Simulation summary

Crystal	Symmetry	Case	experiment	Method	Remark	Result
ThCr2Si2-type BaRh2As2	-	+2% uniaxial strain along [100]	-	rSCAN	-	near-Fermi-level density of states (DOS, window half-width ≈ 0.2 eV) 0.726 states/eV per atom
Na2Mg5Sn3	I4/mmm	+0.75% biaxial strain in the (001) plane	-	PBEsol	-	near-Fermi-level density of states (DOS, window half-width ≈ 0.2 eV) 0.325 states/eV per atom; strain energy Es 0.216 meV atom⁻¹; average in-plane stress (σxx + σyy)/2 (tensile > 0) 0.169 GPa
CoPt2RuSi4	Pm	-	-	r2SCAN	-	near-Fermi-level density of states (DOS, window half-width ≈ 0.2 eV) 0.175 states/eV per atom; DOS spin polarization near EF 20.80 %; highest spin moment of any atom 0.267 μB
trigonal TaNbS2Te2	P3m1, no. 156	-	-	r2SCAN+rVV10	-	near-Fermi-level density of states (DOS, window half-width ≈ 0.2 eV) 1.005 states/eV per atom
hexagonal CdAg	P-6m2, no. 187	on the lattice of CdZn	-	PBEsol	-	near-Fermi-level density of states (DOS, window half-width ≈ 0.2 eV) 0.301 states/eV per atom; average band velocity magnitude at EF 11.90 10⁵ m/s
orthorhombic SrBi	Cmcm, no. 63	-	-	SCAN	-	near-Fermi-level density of states (DOS, window half-width ≈ 0.2 eV) 0.742 states/eV per atom; average band velocity magnitude at EF 4.333 10⁵ m/s
trigonal TiMoS3Se	P3m1, no. 156	-1.5% uniaxial strain along [11-20], other dimensions held	-	PBE+D3(BJ)	-	near-Fermi-level density of states (DOS, window half-width ≈ 0.2 eV) 0.210 states/eV per atom
tetragonal VO2	P42/mnm, no. 136	on the lattice of NbO2	-	PW91	-	near-Fermi-level density of states (DOS, window half-width ≈ 0.2 eV) 0.640 states/eV per atom; DOS spin polarization near EF 99.99 %; highest spin moment of any atom 1.164 μB
cubic CoTiF6	Fm-3m, no. 225	-1.5% biaxial strain in the (001) plane	-	PBEsol	not the ground state	near-Fermi-level density of states (DOS, window half-width ≈ 0.2 eV) 0.774 states/eV per atom; DOS spin polarization near EF -100 %; highest spin moment of any atom 2.558 μB; strain energy Es 4.884 meV atom⁻¹; average in-plane stress (σxx + σyy)/2 (tensile > 0) -4.024 GPa
Hf2ZrNbN4	Cmmm	-	-	r2SCAN	-	near-Fermi-level density of states (DOS, window half-width ≈ 0.2 eV) 0.361 states/eV per atom
monoclinic NiPS3	C2/m, no. 12	+3.6% uniaxial strain along [010], other dimensions held	unstrained NiPS3 (monoclinic layered honeycomb, C2/m): ordered moment = 1.05 μB (for Ni, quoted from earlier experiment)	LDA	not the ground state	near-Fermi-level density of states (DOS, window half-width ≈ 0.2 eV) 0.650 states/eV per atom; highest spin moment of any atom 0.000 μB
V2N	P-3m1	-	-	PBEsol	-	near-Fermi-level density of states (DOS, window half-width ≈ 0.2 eV) 0.546 states/eV per atom; average band velocity magnitude at EF 4.063 10⁵ m/s
tetragonal Ti2W2Co5Ni	P4/mmm, no. 123	-	-	r2SCAN	-	near-Fermi-level density of states (DOS, window half-width ≈ 0.2 eV) 0.655 states/eV per atom; DOS spin polarization near EF 33.68 %; highest spin moment of any atom 1.625 μB
orthorhombic NbRh	Pmma, no. 51	-	-	r2SCAN	-	near-Fermi-level density of states (DOS, window half-width ≈ 0.2 eV) 0.947 states/eV per atom; average band velocity magnitude at EF 4.212 10⁵ m/s
hexagonal WMoN2	P63/mmc, no. 194	+1.5% uniaxial strain along [0001], other dimensions held	-	PBEsol	-	near-Fermi-level density of states (DOS, window half-width ≈ 0.2 eV) 0.376 states/eV per atom; strain energy Es 5.336 meV atom⁻¹; applied uniaxial stress (σ > 0 for tension) 11.68 GPa
monoclinic MnAsTe3	C2/m, no. 12	-	-	LDA	-	near-Fermi-level density of states (DOS, window half-width ≈ 0.2 eV) 0.507 states/eV per atom; highest spin moment of any atom 3.096 μB
tetragonal Mg2Mn2N	P4/mmm, no. 123	-	-	PBE	not the ground state	near-Fermi-level density of states (DOS, window half-width ≈ 0.2 eV) 0.605 states/eV per atom; DOS spin polarization near EF -19.80 %; highest spin moment of any atom 3.603 μB
orthorhombic NbMo2	Fmmm, no. 69	on the lattice of WMo2	-	PBE	-	near-Fermi-level density of states (DOS, window half-width ≈ 0.2 eV) 0.524 states/eV per atom; average band velocity magnitude at EF 8.276 10⁵ m/s
Mn2Pt2SnSb	R3m	-	-	PBEsol	-	near-Fermi-level density of states (DOS, window half-width ≈ 0.2 eV) 0.417 states/eV per atom; DOS spin polarization near EF 22.54 %; highest spin moment of any atom 3.670 μB
rhombohedral VGe2Sb	R3m, no. 160	-	-	PBE	-	near-Fermi-level density of states (DOS, window half-width ≈ 0.2 eV) 0.807 states/eV per atom; average band velocity magnitude at EF 2.399 10⁵ m/s
Co2IrPd2Si5	P4mm	at 9 GPa	-	PBEsol	-	near-Fermi-level density of states (DOS, window half-width ≈ 0.2 eV) 0.545 states/eV per atom
Fe3SnC	Pm-3m	-	-	PBE	doubtful	near-Fermi-level density of states (DOS, window half-width ≈ 0.2 eV) 0.782 states/eV per atom
NbSe2	-	sheet, +0.75% biaxial strain in its plane	-	PBE	-	near-Fermi-level density of states (DOS, window half-width ≈ 0.2 eV) 0.924 states/eV per atom; strain energy Es 1.282 meV atom⁻¹; avg. in-plane σ2D (tension > 0) 0.876 N/m
orthorhombic Au2SnS3	Imm2, no. 44	on the lattice of Au2SnSe3	-	PBEsol	doubtful: the cells may differ in a second way, such as a distortion that only some of them made, so their differences needn't come from the stated change	near-Fermi-level density of states (DOS, window half-width ≈ 0.2 eV) 0.182 states/eV per atom
monoclinic Zr3TiSi4	Pm, no. 6	-3% uniaxial strain along [010]	-	PBEsol	-	near-Fermi-level density of states (DOS, window half-width ≈ 0.2 eV) 0.300 states/eV per atom; strain energy Es 9.826 meV atom⁻¹; applied uniaxial stress (σ > 0 for tension) -6.070 GPa
tetragonal Pb2RuSnO6	P4/mmm, no. 123	-	-	SCAN	doubtful: a missing or small moment may come from starting with too little spin, or none	near-Fermi-level density of states (DOS, window half-width ≈ 0.2 eV) 0.488 states/eV per atom; highest spin moment of any atom 0.000 μB
monoclinic TiZrTe4	P2/m, no. 10	-1.2% uniaxial strain along [010]	-	LDA	doubtful	near-Fermi-level density of states (DOS, window half-width ≈ 0.2 eV) 0.370 states/eV per atom
orthorhombic CuN2	Cmcm, no. 63	at 20 GPa	-	LDA (VWN)	-	near-Fermi-level density of states (DOS, window half-width ≈ 0.2 eV) 0.432 states/eV per atom
orthorhombic HfTiN	Pmn21, no. 31	+3.6% uniaxial strain along [010]	-	PBEsol	doubtful: the average over energy may be far from the value at the Fermi level itself, and can even change the other way	near-Fermi-level density of states (DOS, window half-width ≈ 0.2 eV) 0.504 states/eV per atom
CaGaN	P4/nmm	-1.6% biaxial strain in the (001) plane	-	LDA	-	near-Fermi-level density of states (DOS, window half-width ≈ 0.2 eV) 0.142 states/eV per atom; strain energy Es 4.965 meV atom⁻¹; average in-plane stress (σxx + σyy)/2 (tensile > 0) -3.406 GPa
CoPdGe	P4/nmm	-	-	AM05	-	near-Fermi-level density of states (DOS, window half-width ≈ 0.2 eV) 0.982 states/eV per atom; DOS spin polarization near EF -52.01 %; highest spin moment of any atom 0.443 μB
HfTi3Si2Ge2	Pm	at 3 GPa	-	PBEsol	-	near-Fermi-level density of states (DOS, window half-width ≈ 0.2 eV) 0.277 states/eV per atom